Calculated properties

optB88-vdW run on Co2B (I4/mcm), +1.6% biaxial strain in the (001) plane finished: density of states within about 0.2 eV of the Fermi level = 1.146 states/eV per atom, spin polarisation near the Fermi level = -51.03 %, largest spin moment on one atom = 0.934 μB; vs expt.: unstrained Co2B (I4/mcm): ordered moment = 0.81 μB (single crystal, for Co, magnetometry)
MACE-MPA-0 (machine-learned potential) run on YAlO3 (P3m1), -3% biaxial strain in the (0001) plane finished: energy relative to the unstrained cell = 26.71 meV/atom, mean in-plane stress, positive in tension = -11.36 GPa
rVV10 run on ordered BeBr₁.₅I₀.₅ (P1) finished: calculated band gap = 4.5 eV
GGA-PBEsol run on Sc₂AgGa₃ (Pmm2), under an applied pressure of 16 GPa (remark: without LO-TO splitting) finished: highest zone-center phonon frequency = 307 cm-1
r²SCAN run on Au₂In (Fd3̄m) finished: volume = 20 Å³/atom
HSE run on K₂LaYO₄ (P2/m) finished: calculated band gap = 5.1 eV
r²SCAN+D3(BJ) run on AgNCS (P2₁/m) finished: formation energy = 0.2 eV/atom; vs expt.: AgNCS (C2/c): formation enthalpy = 88 kJ/mol (298 K)
MACE-MPA-0+D3(BJ) (machine-learned potential) run on Ge₃Ga₃Sb₃SeS₂ (P31m), uniaxial strain ∥ [112̄0]: +2%, transverse dimensions constant finished: energy relative to the unstrained cell = 1.803 meV/atom, uniaxial stress, positive in tension = 1.085 GPa